hybrid DFT (HSE06) gives Li2PdH4 (space group I4/mmm) a volume per atom of 9.3 Å^3/atom.
Experiment gives AgInSe2 (I-42d) a volume of 27.27 Å³/atom (diffraction). DFT-PBEsol gives chalcopyrite silver indium diselenide (space group #122) a volume per atom of 27.3 Å^3/atom.
When unstrained NiB (Cmcm) is measured, the volume is 8.02 Å³/atom (diffraction). DFT (r2SCAN) predicts that nickel monoboride (NiB) (space group #63) (uniaxial [010] strain of -1.5%) has a volume per atom of 7.9 Å^3/atom.
DFT (LDA) gives ordered W0.5Mo0.5Se2 (space group #160) a volume per atom of 19.6 Å^3/atom.
PET-OMAD-S (machine-learned potential) predicts that ZrSiC2 (space group #156) has a volume per atom of 13.2 Å^3/atom.
MACE-MPA-0 (machine-learned potential) gives Ga4B2As3Sb3 (space group #156) ((0001) plane strained biaxially by +1.5%) a volume per atom of 23.6 Å^3/atom.
DFT (r2SCAN) predicts that RhCr (space group #51) (at 4 gigapascals) has a volume per atom of 12.4 Å^3/atom.
EAM (force field) gives Ta5Fe (space group P4/mmm) (+1.2% biaxial strain in the (100) plane) a volume per atom of 16.8 Å^3/atom.